DFT results

With PBEsol, we obtain for Fe₃CoPtNi₅ (Pm, monoclinic) a calculated band gap of 0.0 eV.
Calculations on Ta3WRu2 (P4/mmm) with HSE06 yield a calculated band gap of 0.0 eV.
With HSEsol, we obtain for Zr₂Mo₃Ge₄ (P2₁/c, monoclinic) a calculated band gap of 0.0 eV.
Calculations on the (101̄0) face of InBiO₂ (P6₃/mmc, hexagonal) (11.6 Å film) with HSE06 yield a calculated band gap of 0.0 eV.
With PBEsol, we obtain for RbEuSe₂ (R3̄m, rhombohedral) a calculated band gap of 0.0 eV.
With PBEsol, we obtain for the (11-20) surface of Ru4RhNi (P3m1) (8.0 Å film) a calculated band gap of 0.0 eV.
With evGW@r²SCAN, we obtain for chalcopyrite CdSiAs₂ (I4̄2d, tetragonal) a calculated band gap of 1.5 eV. Measurements on it find a band gap of 1.55 eV (chalcopyrite, at Γ).
With HSE06, we obtain for the (110) surface of YbB6 (Pm-3m) (8.7 Å film) (remark: 4f levels left out) a calculated band gap of 0.0 eV. When bulk YbB6 (cubic hexaboride (CsCl-type arrangement), Pm-3m) is measured, the band gap is 0.32 eV (single crystal, 30 K, ARPES with K-dosing and non-parabolic dispersion fits).
With HSE06, we obtain for a slab cut parallel to the (001) plane of MgZrSn (about 8 Å thick (on the ordered crystal's own axes), with Pb for the outermost Sn) a calculated band gap of 0.0 eV.
With HISS, we obtain for the (0001) face of Ag₃ZnIn₃ (P6₃/mmc, hexagonal) (8.9 Å film) a calculated band gap of 0.0 eV.
With r2SCAN, we obtain for a slab cut parallel to the (100) plane of Y₃Sc₇ (about 8 Å thick ({110} on the underlying cubic axes)) a calculated band gap of 0.0 eV.
Calculations on the (112̄0) face of La₂Zr₃Zn₂ (R3m, rhombohedral) (12.7 Å film) with HSE12s yield a calculated band gap of 0.0 eV.